{"compound": "zinc-blende CdTe", "space_group": "F-43m", "method": "HSE06@PBE", "computed band gap Eg [eV]": 1.46, "experimental value": "band gap = 1.45 eV (298 K)"}
{"compound": "orthorhombic MgSiN2", "space_group": "Pna21", "system": "(100) surface, 10.6 Å film", "method": "PBEsol+D3", "computed band gap Eg [eV]": 2.25, "experimental value": "bulk MgSiN2 (wurtzite-type superstructure, orthorhombic, Pna21): band gap = 5.6 eV (powder, X-ray absorption and emission spectroscopy)"}
{"compound": "indium monoiodide", "system": "(001) thin film, thickness ≈ 12 Å", "method": "DFT (r2SCAN)", "computed band gap Eg [eV]": 1.74}
{"compound": "CdZnSe2", "space_group": "R3m", "system": "(11-20) surface, 8.4 Å film", "method": "DFT (PBE)", "computed band gap Eg [eV]": 1.54, "experimental value": "bulk CdZnSe2 (alloy, F-43m): band gap = 2.1 eV (experimental value quoted from Adachi's 2009 compilation)"}
{"compound": "SnSi₂Ge₃", "space_group": "No. 44", "system": "(010) surface plane, slab thickness 6.1 Å, H-passivated", "method": "HSE06@PBE", "computed band gap Eg [eV]": 1.56}
{"compound": "BaBiO₂Cl", "space_group": "No. 63", "system": "(100) surface plane, film 5.8 angstroms in thickness", "method": "hybrid DFT (HSE06)", "computed band gap Eg [eV]": 3.72, "experimental value": "bulk BaBiO2Cl (Cmcm): band gap = 3.71 eV (powder, UV-vis diffuse reflectance)"}
{"compound": "C11b tungsten silicide", "system": "(001) surface plane, film 11.8 angstroms in thickness", "method": "PW91", "computed band gap Eg [eV]": 0.00, "experimental value": "WSi2 (hexagonal, P6222): band gap = 0.4 eV (film, thermal gap from intrinsic region above 800 K, metastable phase, sheet resistivity vs temperature)"}
{"compound": "ZrSiO4", "space_group": "P2", "method": "PBEsol0", "computed band gap Eg [eV]": 7.21, "experimental value": "ZrSiO4 (amorphous): band gap = 6.0 eV"}
{"compound": "Na5InSe4", "space_group": "P21/m", "method": "HSE06@PBE", "computed band gap Eg [eV]": 2.29}
{"compound": "hafnium zirconium nitride (HfZr₂N₃)", "space_group": "No. 139", "system": "(110) surface plane, film 9.2 angstroms in thickness", "method": "DFT (PBE)", "computed band gap Eg [eV]": 0.00}
{"compound": "TiAl", "space_group": "P4/nmm", "system": "(100) surface, 7.0 Å film", "method": "DFT (r2SCAN)", "computed band gap Eg [eV]": 0.00, "experimental value": "bulk TiAl (phase not stated): band gap = 0 eV (metallic, no gap)"}
{"compound": "metallic lithium", "space_group": "No. 229", "method": "r2SCAN+D3(BJ)", "computed band gap Eg [eV]": 0.00, "experimental value": "band gap = 0 eV (bcc, a metal, no gap)"}
{"compound": "zirconium ruthenium tungsten silicide (Zr₃RuW₂Si₃)", "space_group": "No. 38", "system": "(010) surface plane, film 6.1 angstroms in thickness", "method": "DFT (PBE)", "computed band gap Eg [eV]": 0.00}
{"compound": "scandium indium gallium nitride (Sc₃In₂GaN₆)", "space_group": "No. 146", "method": "GW (G₀W₀@PBEsol)", "computed band gap Eg [eV]": 2.22}
{"compound": "anhydrous magnesium chloride", "system": "nanosheet", "method": "HSE06@PBE", "computed band gap Eg [eV]": 6.05}
{"compound": "barium tin sulfide (BaSnS₂)", "space_group": "No. 14", "system": "(010) surface plane, film 6.0 angstroms in thickness", "method": "HSE06@PBE", "computed band gap Eg [eV]": 2.66, "experimental value": "bulk BaSnS2 (monoclinic, P21/c): band gap = 2.4 eV"}
{"compound": "zinc-blende gallium monophosphide", "system": "(110) surface plane, film 15.4 angstroms in thickness", "method": "HSE06@PBE", "computed band gap Eg [eV]": 1.75, "experimental value": "bulk GaP (cubic, F-43m): band gap = 2.26 eV (300 K)"}
{"compound": "SiSeS", "space_group": "No. 46", "method": "HSE06@PBE", "computed band gap Eg [eV]": 2.98}
{"compound": "In2AlPAs2", "space_group": "Cm", "system": "(010) surface, 4.1 Å film", "method": "hybrid DFT (HSE06)", "computed band gap Eg [eV]": 2.41}
{"compound": "yttrium bismuth telluride (YBiTe₃)", "space_group": "No. 160", "system": "nanosheet, 2-layer", "method": "HSE06@PBE", "computed band gap Eg [eV]": 0.86}
{"compound": "ZnWO4", "space_group": "P2/c", "system": "(010) surface, 11.4 Å film", "method": "HSE06@PBE", "computed band gap Eg [eV]": 4.93}
{"compound": "orthorhombic vanadia", "space_group": "No. 59", "system": "nanosheet, 2-layer", "method": "hybrid DFT (HSE06)", "computed band gap Eg [eV]": 3.38, "experimental value": "bulk V2O5 (Pmmn): band gap = 2.4 eV"}
{"compound": "rock-salt SnTe", "space_group": "Fm-3m", "method": "DFT (r2SCAN)", "remark": "doubtful: the gap is so narrow that the bands may be crossed or inverted", "computed band gap Eg [eV]": 0.14, "experimental value": "band gap = 0.18 eV (NaCl type, 300 K)"}
{"compound": "anatase-type ZrO2", "space_group": "I41/amd", "system": "(001) surface, 8.1 Å film", "method": "HSE06@PBE", "computed band gap Eg [eV]": 5.21, "experimental value": "bulk ZrO2 (phase not stated): band gap = 5.8 eV (indirect)"}